{"compound": "ScInAlN3", "space_group": "P-3m1, no. 164", "system": "ordered, space group P-3m1, 17% unlike pairs", "method": "DFT-PBEsol", "polycrystalline transverse sound velocity [km s⁻¹]": 4.761, "θ_D from the mean sound velocity [K]": 713.7}
{"compound": "Sc2F3Cl3", "space_group": "P-6m2, no. 187", "method": "DFT-PBE", "remark": "doubtful: it includes the strain energy of another functional's geometry", "E_form [eV/atom]": -2.40}
{"compound": "ZrTiH2", "space_group": "Pmmm, no. 47", "system": "+3% [010] uniaxial strain", "method": "DFT-PBEsol", "V/N [Å3/atom]": 11.3}
{"compound": "Ga3BAs4", "space_group": "P-43m, no. 215", "method": "PBE0", "calculated E_gap [eV]": 1.87}
{"compound": "Sn3Ge5", "space_group": "Pm, no. 6", "system": "+1.5% shear deformation between [100] and [010]", "method": "DFT-PBEsol", "strain energy E_s [meV atom⁻¹]": 0.496, "shear stress τ [GPa]": 0.455}
{"compound": "rock-salt SrTe", "space_group": "Fm-3m, no. 225", "system": "+3% isotropic strain within the (001) plane", "method": "HSE06@PBE", "calculated E_gap [eV]": 2.51, "measured": "unstrained SrTe (Fm-3m): smallest direct gap 3.6 eV (optical spectroscopy)"}
{"compound": "GeSi7", "space_group": "P-43m, no. 215", "system": "+1% [111] uniaxial strain", "method": "Tersoff (force field)", "V/N [Å3/atom]": 20.5}
{"compound": "willemite-II Si3N4", "space_group": "I-43d", "system": "+2.4% uniaxial strain along [001]", "method": "HSE06@PBE", "calculated direct band gap [eV]": 5.707, "measured": "unstrained Si3N4 (γ, spinel, Fd-3m): band gap 5.05 eV (direct)"}
{"compound": "WS3", "space_group": "P-421m, no. 113", "system": "under 0.5 GPa pressure", "method": "PBE+D3(BJ)", "m_e* [m₀]": 1.28}
{"compound": "HfSnS2Se2", "space_group": "P3m1", "method": "HSE03", "calculated direct band gap [eV]": 1.775}
{"compound": "Pt2Mo-type VNi2", "space_group": "Immm, no. 71", "system": "+1% [100] uniaxial strain", "method": "DFT-PBEsol", "remark": "without LO-TO splitting", "highest optical phonon frequency at Γ [cm-1]": 275}
{"compound": "TiIn3N4", "space_group": "Pm-3m", "method": "DFT-PBE", "volumetric mass density [g cm⁻³]": 7.545, "average distance from each atom to its closest neighbor [Å]": 2.311, "lattice parameter a [Å]": 4.621, "In-site bond length averaged over the 6 nearest neighbours [Å]": 2.311}
{"compound": "VS2", "system": "atomically thin sheet", "method": "DFT (LDA)", "remark": "without LO-TO splitting", "highest optical phonon frequency at Γ [cm-1]": 464}
{"compound": "AuBiH4", "space_group": "Cmmm, no. 65", "system": "under 4.5 GPa pressure", "method": "PBE+D3(BJ)", "electronic DOS in a window of about ±0.2 eV centered on the Fermi energy [states/eV per atom]": 0.215}
{"compound": "AgFeHf2O6", "space_group": "R3", "method": "DFT-PBE", "total magnetic moment per atom [Bohr magnetons per atom]": 0.50}
{"compound": "SnGeTe2", "space_group": "R3m, no. 160", "system": "+2% isotropic strain within the (0001) plane", "method": "DFT-PBEsol", "V/N [Å3/atom]": 29.2}
{"compound": "KSi3VO9", "space_group": "P-6c2, no. 188", "method": "PBE+U", "maximum spin magnetic moment on a single atom [μ_B]": 0.000}
{"compound": "RbScCo2F10", "space_group": "Pmma, no. 51", "method": "PBE+U", "total magnetic moment per atom [Bohr magnetons per atom]": 0.00}
{"compound": "NaCrSe2", "space_group": "R-3m, no. 166", "method": "DFT-PBEsol", "remark": "doubtful", "reciprocal of the direction-averaged inverse hole effective mass [m₀]": 2.978}
{"compound": "Mg3InGaO6", "space_group": "R3m, no. 160", "system": "-1.5% [0001] uniaxial strain", "method": "MACE-MPA-0 (machine-learned potential)", "strain energy E_s [meV atom⁻¹]": 1.375, "uniaxial stress (tension positive) [GPa]": -2.371}
{"compound": "TaNb2N3", "space_group": "R32, no. 155", "system": "ε_biax = -3% in the (0001) plane, all other strains zero", "method": "PET-MAD-S 1.6 (machine-learned potential)", "strain energy E_s [meV atom⁻¹]": 44.02, "average in-plane normal stress (+ tensile, − compressive) [GPa]": -22.86}
{"compound": "t-HfO2", "system": "+1.2% [001] uniaxial strain", "method": "HSE06@PBE", "calculated E_gap [eV]": 6.44, "measured": "unstrained HfO2 (phase not stated): band gap 5.65 eV (indirect)"}
{"compound": "In5P2As3", "space_group": "Imm2", "method": "DFT-r2SCAN", "calculated direct band gap [eV]": 0.395, "measured": "In5P2As3 (alloy, F-43m): band gap 0.79 eV (film, 77 K, photoluminescence)"}
{"compound": "Cu2HgSiTe4", "space_group": "Ama2, no. 40", "method": "PET-OMat-S+D3(BJ) (machine-learned potential)", "compression modulus [GPa]": 54}
{"compound": "GeSi5", "space_group": "Pmma, no. 51", "system": "under 1.5 GPa pressure", "method": "SevenNet-0 (machine-learned potential)", "V/N [Å3/atom]": 20.5}
{"compound": "NaB", "space_group": "P63/mmc", "method": "DFT-PBEsol", "E_form [eV/atom]": 0.17}
{"compound": "Zr4Ti2NbN7", "space_group": "R-3m, no. 166", "system": "-0.5% isotropic strain within the (0001) plane", "method": "DFT-PBE", "calculated E_gap [eV]": 0.00}
{"compound": "Mg2AsI", "space_group": "R3m, no. 160", "system": "+3% isotropic strain within the (0001) plane", "method": "PBE+D3(BJ)", "calculated E_gap [eV]": 0.75}
{"compound": "Sr2ScNbO6", "space_group": "P4/mmm, no. 123", "method": "MACE-MPA-0 (machine-learned potential)", "remark": "without LO-TO splitting", "highest optical phonon frequency at Γ [cm-1]": 759}
{"compound": "BaLaCo2O6", "space_group": "P4/mmm, no. 123", "system": "spins antiparallel between neighbouring (001) planes", "method": "DFT-r2SCAN", "remark": "doubtful", "maximum spin magnetic moment on a single atom [μ_B]": 1.870}
{"compound": "InAlGa2O6", "space_group": "Cm, no. 8", "method": "DFT-PBEsol", "remark": "without LO-TO splitting", "highest optical phonon frequency at Γ [cm-1]": 767}
{"compound": "Bi", "space_group": "Im-3m", "method": "RPBE", "remark": "doubtful: it includes the strain energy of another functional's geometry", "ΔE relative to Pmma [meV atom⁻¹]": 92.06}